Calculated properties

| Formula | Symmetry | Case | Theory | Remark | Result | measured |
|---|---|---|---|---|---|---|
| Ta3Se2S4 | - | nanosheet, fixed Mo3Se2S4 cell | PBEsol | - | workfunction 5.61 eV | - |
| spinel trisilicon tetranitride | - | 6 GPa | LDA | - | computed min. direct gap 3.368 eV | Si3N4 (cubic spinel, Fd-3m) at ambient pressure: band gap 4.8 eV (powder, soft X-ray absorption and emission spectroscopy) |
| GaIn3O6 | Cm | +2.4% biaxial strain in the (001) plane, other dimensions held | PBE | - | computed min. direct gap 0.940 eV | - |
| monoclinic BaC2 (barium dicarbide) | C2/c | - | PBEsol | - | ΔH_f 0.14 eV/atom | BaC2 (I4/mmm): formation enthalpy -18 kcal/mol (298 K) |
| monoclinic Ge2Bi2STe4 | Cm | - | PBEsol | doubtful: it includes the strain energy of another functional's geometry | ΔH_f -0.09 eV/atom | - |
| CdZnS2 | P3m1 | - | HSE06@PBE | - | computed min. direct gap 2.434 eV | - |
| orthorhombic PdNi3 | Cmmm | -1% axial strain in the [001] direction | MEAM (force field) | - | strain energy per atom 0.839 meV atom⁻¹; uniaxial stress (+ tensile, − compressive) -2.260 GPa | - |
| cubic cadmium(II) telluride | F-43m | +3.6% axial strain in the [001] direction | Stillinger-Weber (force field) | - | cell volume per atom 34.9 Å^3/atom | unstrained CdTe (F-43m): volume 34.01 Å³/atom (diffraction) |